| compound | space group | functional | remark | maximum spin magnetic moment on a single atom [Bohr magnetons] | observed |
|---|---|---|---|---|---|
| RbCr5S8 | C2/m | SOGGA11 | - | 2.815 | - |
| Hf3VS4Se4 | Pm | r2SCAN | doubtful: the cells may be in different spin or electronic states, so their differences needn't come from the stated change | 1.412 | - |
| CrAs2 | Pnn2 | r2SCAN | - | 2.673 | - |
| ilmenite-type nickel titanate | - | TASK | not the ground state | 1.671 | ordered moment 2.2 μB (trigonal, for Ni, 4.2 K) |
| Y2MnZrS6 | R3 | LDA | - | 4.382 | - |
| Ba2LaRuO6 | R-3 | optB88-vdW | not the ground state | 1.888 | Ba2LaRuO6 (P-1): ordered moment 1.96 μB (powder, for Ru, neutron diffraction) |
| Cs16SeCl11Br4 | C2/m | r2SCAN | - | 0.870 | - |
| cobalt metaborate | C2/c | r2SCAN | not the ground state | 2.653 | - |